First-principles data

ordered GeS0.5Se1.5, 2D slab
functional: RPBE
remark: doubtful: so small a gap may close between the k-points
computed electronic band gap: 0.05 eV

BaAl2ZrO6 [#123]
functional: HSE06@PBE
computed electronic band gap: 3.58 eV

Rb4Pd3Ni3S8 [#5]
functional: r²SCAN+rVV10
computed electronic band gap: 1.12 eV

platinum monoboride [#62], on the lattice of CoB
functional: TPSS
computed electronic band gap: 0.00 eV

ordered In0.75Ga0.25P [#217]
functional: HSEsol
computed electronic band gap: 0.00 eV
observed: In0.75Ga0.25P (P63mc): band gap = 1.6 eV (nanostructure, 10 K, photoluminescence assigned to band-to-band emission)

tetragonal BaO2 [I4/mmm], +2% biaxial strain in the (110) plane
functional: GW (G0W0@PBE)
computed electronic band gap: 4.05 eV

zinc blende boron nitride
functional: PBE
computed electronic band gap: 4.52 eV
observed: band gap = 6.4 eV (zincblende, 300 K, indirect)

B1 scandium mononitride
functional: r²SCANh
computed electronic band gap: 0.94 eV
observed: band gap = 0.9 eV

ordered W0.5Mo0.5 [#65], +1.5% biaxial strain in the (010) plane
functional: LDA
computed electronic band gap: 0.00 eV

K5NaSe3 [#189], on the lattice of Rb5NaSe3
functional: PBE
computed electronic band gap: 1.05 eV

Ga2O3 [Pbcn]
functional: HSE06@PBE
computed electronic band gap: 4.14 eV
observed: Ga2O3 (monoclinic, C2/m): band gap = 4.9 eV

Ge4Si5C3 [P3m1], at 4 GPa
functional: PBE+D3(BJ)
computed electronic band gap: 0.00 eV

ZnCd3S4 [P1]
functional: GLLB-SC
computed electronic band gap: 2.51 eV

VNbO4 [#113], spins ferromagnetic
functional: PBE
computed electronic band gap: 0.00 eV

AuGaZr2O6 [#25]
functional: PBE
computed electronic band gap: 0.67 eV

β-NaS [P63/mmc], +1% biaxial strain in the (0001) plane
functional: HSE06@PBE
computed electronic band gap: 2.35 eV

Bi2Sb2S3Se3 [R3m], at 3 GPa
functional: HSE03
computed electronic band gap: 0.38 eV

SnSi2Ge3 [#156], +1.6% uniaxial strain along [1-100]
functional: PBEsol
computed electronic band gap: 0.00 eV

scheelite-type zirconium orthosilicate, -2% biaxial strain in the (100) plane
functional: PBE0@PBE
computed electronic band gap: 7.15 eV
observed: unstrained ZrSiO4 (I41/amd): band gap = 7.1 eV (estimate from synchrotron-excited luminescence spectra)

CuIn2O4 [#227]
functional: HSE06
computed electronic band gap: 0.00 eV

WS2 [P63/mmc], -0.5% biaxial strain in the (0001) plane
functional: HSE06@PBE
computed electronic band gap: 1.35 eV
observed: unstrained WS2 (2H, P63/mmc): band gap = 1.35 eV (bulk)

BaAg2SnSe4 [#23], +3% uniaxial strain along [001]
functional: r²SCAN+rVV10
computed electronic band gap: 0.50 eV
observed: unstrained BaAg2SnSe4 (I222): band gap = 1.42 eV (298 K, diffuse reflectance)

BiSb3Se6, 2D slab
functional: LAK
computed electronic band gap: 1.03 eV

In2GaAlO6 [P-6m2], +0.75% uniaxial strain along [0001]
functional: HSE06@PBE
computed electronic band gap: 3.42 eV

Zn4GeSiO8 [#82]
functional: HSE03
computed electronic band gap: 3.81 eV

ferrous oxide [#225]
functional: PBEsol
computed electronic band gap: 0.00 eV

InAuS3 [#15], -2.4% biaxial strain in the (100) plane
functional: HSE06@PBE
computed electronic band gap: 1.32 eV

KLiTe [#129], -1% biaxial strain in the (001) plane
functional: HSE03
computed electronic band gap: 3.01 eV

RbLaTa2O7 [P4/mmm], +2% biaxial strain in the (110) plane
functional: HSE06@PBE
computed electronic band gap: 4.06 eV
observed: unstrained RbLaTa2O7 (P4/mmm): band gap = 3.88 eV (powder, diffuse reflectance)

ordered GaSe0.5S0.5 [#187]
functional: LDA
computed electronic band gap: 0.87 eV

CaMgZnN2 [#13], on the lattice of SrMgZnN2
functional: PBE0
computed electronic band gap: 2.58 eV
observed: unstrained CaMgZnN2 (alloy, P-3m1): band gap = 2.45 eV (300 K, band-to-band photoluminescence peak)

C15 ZrZn2 [Fd-3m], -2% uniaxial strain along [001]
functional: PBEsol
computed electronic band gap: 0.00 eV
observed: unstrained ZrZn2 (Fd-3m): band gap = 0 eV (a metal, no gap)